{"formula": "monoclinic Hg₃S₂Se", "sg": "C2", "xc": "PET-OMAD-S+D3(BJ) (machine-learned potential)", "shear modulus (Hill average) [GPa]": 18.55, "Young's modulus (Hill average) [GPa]": 48.27}
{"formula": "tetragonal LaAgTi₂O₆", "sg": "P4/mmm", "case": "+1.2% biaxial strain in the (001) plane", "xc": "MACE-MPA-0+D3(BJ) (machine-learned potential)", "energy relative to the unstrained cell [meV/atom]": 3.354, "mean in-plane stress, positive in tension [GPa]": 3.725}
{"formula": "B27-TiB", "xc": "PBEsol", "lattice constant a [Å]": 6.061, "lattice constant b [Å]": 3.034, "lattice constant c [Å]": 4.526, "density [g/cm³]": 4.684, "mean distance to the nearest neighbour [Å]": 2.070, "shortest distance from B to its first shell of neighbours [Å]": 1.805, "lab value": "a = 6.12, b = 3.06, c = 4.56 Å (diffraction, on the paper's own axes), density = 4.5 g/cm³"}
{"formula": "tetragonal Fe₇Co₄Ni₃", "sg": "P4/mmm", "xc": "r²SCAN+rVV10", "net magnetic moment [μB/atom]": 2.17}
{"formula": "monoclinic PtGeSb₂TeSe₄", "sg": "Cm", "xc": "PET-OMat-S (machine-learned potential)", "lowest optical phonon at the zone centre (negative if imaginary) [cm⁻¹]": -72.46}
{"formula": "anatase HfO₂", "sg": "I4₁/amd", "case": "+1% biaxial strain in the (001) plane, other dimensions held", "xc": "MACE-MPA-0+D3(BJ) (machine-learned potential)", "lowest optical phonon at the zone centre (negative if imaginary) [cm⁻¹]": 96.69}
{"formula": "rhombohedral AlSc₂In₂N₅", "sg": "R3m", "xc": "PET-OMAD-S+D3(BJ) (machine-learned potential)", "remark": "without LO-TO splitting", "highest zone-center phonon frequency [cm-1]": 678}
{"formula": "trigonal Cd₂Bi₂Te₅", "sg": "P-3m1", "case": "+1.5% uniaxial strain along [1-100]", "xc": "LDA (VWN)", "remark": "doubtful", "density of states within about 0.2 eV of the Fermi level [states/eV per atom]": 0.094}